Calculated properties

r2SCAN run on As3In5NSb [R3m], at p = 2 GPa finished: electronic density of states near the Fermi level (within about 0.2 eV) = 0.082 states/eV per atom
LDA run on GeSeS [P2/m] finished: electronic density of states near the Fermi level (within about 0.2 eV) = 0.155 states/eV per atom, Hill shear modulus = 23.13 GPa, Hill-averaged Young's modulus = 58.70 GPa, Hill-averaged Poisson ratio = 0.269
LDA run on MoGeSi [P4/mmm] finished: electronic density of states near the Fermi level (within about 0.2 eV) = 0.158 states/eV per atom
PBEsol run on rock-salt tantalum monocarbide, +1.6% (110) biaxial strain finished: electronic density of states near the Fermi level (within about 0.2 eV) = 0.318 states/eV per atom, ⟨v_F⟩ = 9.350 10⁵ m/s, polarization-averaged intraband plasma energy = 8.156 eV, directionally averaged resistivity–mean free path product = 7.076 10⁻¹⁶ Ω m², mean in-plane stress (negative in compression) = 10.37 GPa; vs expt.: unstrained TaC (Fm-3m): plasma energy = 7.9 eV (fit to optical phase data)
PBEsol+SOC run on V4Mo2N3 [C2] finished: electronic density of states near the Fermi level (within about 0.2 eV) = 0.798 states/eV per atom
r2SCAN run on Pd2Si [P4/nmm] finished: electronic density of states near the Fermi level (within about 0.2 eV) = 0.126 states/eV per atom, polarization-averaged intraband plasma energy = 3.591 eV, in-plane Drude plasma frequency = 3.713 eV, Drude ħω_p (c-axis component) = 3.334 eV, directionally averaged resistivity–mean free path product = 29.64 10⁻¹⁶ Ω m², in-plane ρλ product = 26.96 10⁻¹⁶ Ω m²; vs expt.: Pd2Si (P-62m): plasma energy = 2.8 eV (Drude fit to optical constants)
GFN1-xTB (tight binding) run on CGe3 [R3m], -2.25% strain applied along the [11-20] axis finished: electronic density of states near the Fermi level (within about 0.2 eV) = 0.141 states/eV per atom, energy relative to the unstrained structure = 1.270 meV/atom, σ (uniaxial, tension positive) = -0.773 GPa
LDA (VWN) run on PdSb2 [Pnnm] finished: electronic density of states near the Fermi level (within about 0.2 eV) = 0.392 states/eV per atom